Calculated properties

rev-vdW-DF2 gives PbGe2SnTe5 (P3m1, No. 156) (at 0.5 GPa) a lattice constant a of 4.252 Å, a density of 6.882 g/cm³, a mean distance to the nearest neighbour of 2.951 Å, a shortest distance from Te to its first shell of neighbours of 2.872 Å and a change in volume of -1.423 %.

DFT-PBE predicts that Ta3TiC4 (Pmmm, No. 47) (+3% uniaxial strain along [010]) has a lattice constant a of 3.132 Å, a lattice constant b of 4.586 Å, a lattice constant c of 6.260 Å, a density of 11.80 g/cm³, a mean distance to the nearest neighbour of 2.206 Å and a shortest distance from C to its first shell of neighbours of 2.199 Å.

PBE+U gives EuAuIn (Pnma) a lattice constant a of 7.701 Å, a lattice constant b of 4.761 Å and a lattice constant c of 8.661 Å. Experimentally, EuAuIn (Pnma) has a = 7.552, b = 4.722, c = 8.423 Å (single crystal, single-crystal X-ray diffraction, on the paper's own axes).

r2SCAN+D3(BJ) gives TiMoS4 (P-6m2) a lattice constant a of 3.243 Å, a lattice constant c of 12.14 Å, a density of 4.085 g/cm³, a mean distance to the nearest neighbour of 2.413 Å, a shortest distance from Mo to its first shell of neighbours of 2.417 Å and a longest distance from Mo to its first shell of neighbours of 2.417 Å.

DFT-PBEsol predicts that Ca3CTe (Pm-3m) has a lattice constant a of 4.959 Å, a density of 3.538 g/cm³ and a mean distance to the nearest neighbour of 2.685 Å.

DFT-r2SCAN gives LuAgSe2 (P2_12_12_1, No. 19) (+2.4% uniaxial strain along [100]) a lattice constant a of 4.246 Å, a lattice constant b of 6.773 Å, a lattice constant c of 13.47 Å, a density of 7.556 g/cm³, a mean distance to the nearest neighbour of 2.734 Å and a shortest distance from Se to its first shell of neighbours of 2.707 Å. When unstrained LuAgSe2 (orthorhombic, AgErSe2 type, P212121) is measured, the density is 7.64 g/cm³ (X-ray density).

DFT-PBEsol predicts that sudburyite (PdSb) has a lattice constant a of 4.084 Å, a lattice constant c of 5.576 Å, a density of 9.409 g/cm³, a mean distance to the nearest neighbour of 2.739 Å, a shortest distance from Pd to its first shell of neighbours of 2.739 Å and a longest distance from Pd to its first shell of neighbours of 2.788 Å. Measurements on PdSb (P63/mmc) find a = 4.077, c = 5.593 Å (powder XRD) and a density of 9.41 g/cm³ (sudburyite, X-ray density).

rev-vdW-DF2 gives SiC (R-3m) a lattice constant a of 2.851 Å, a lattice constant c of 39.00 Å, a density of 2.911 g/cm³, a mean distance to the nearest neighbour of 1.810 Å and a shortest distance from Si to another atom of 1.833 Å. As measured, SiC (α (hexagonal), P63mc) has a density of 3.21 g/cm³.

DFT-PBEsol predicts that FePt2Ni (Pmmm, No. 47) (-1.2% uniaxial strain along [001]) has a lattice constant a of 2.677 Å, a lattice constant b of 3.664 Å, a lattice constant c of 5.320 Å, a density of 16.06 g/cm³, a mean distance to the nearest neighbour of 2.627 Å and a shortest distance from Fe to its first shell of neighbours of 2.635 Å. When unstrained FePt2Ni (ferronickelplatinum, P4/mmm) is measured, the density is 15.39 g/cm³.

DFT-r2SCAN gives Ti2IrPdSi4 (Pm) (+1.5% biaxial strain in the (001) plane) a lattice constant a of 4.847 Å, a lattice constant b of 3.955 Å, a lattice constant c of 6.214 Å, a density of 7.183 g/cm³, a mean distance to the nearest neighbour of 2.470 Å and a shortest distance from Si to its first shell of neighbours of 2.416 Å.

PBE+D3(BJ) predicts that NiPS3 (C2/m, No. 12) (+3.6% uniaxial strain along [010]) (remark: not the ground state) has a lattice constant a of 5.706 Å, a lattice constant b of 10.33 Å, a lattice constant c of 6.390 Å, a density of 3.423 g/cm³, a mean distance to the nearest neighbour of 2.123 Å and a shortest distance from S to its first shell of neighbours of 2.048 Å. In experiments on NiPS3 (C2/m), a = 5.808, b = 10.095, c = 6.63 Å (powder X-ray diffraction, on the paper's own axes).

DFT-PBE predicts that ReB4 (Immm, No. 71) (+1.5% biaxial strain in the (010) plane) has a lattice constant a of 3.039 Å, a lattice constant b of 4.905 Å, a lattice constant c of 5.767 Å, a density of 8.864 g/cm³, a mean distance to the nearest neighbour of 1.872 Å and a shortest distance from Re to its first shell of neighbours of 2.206 Å.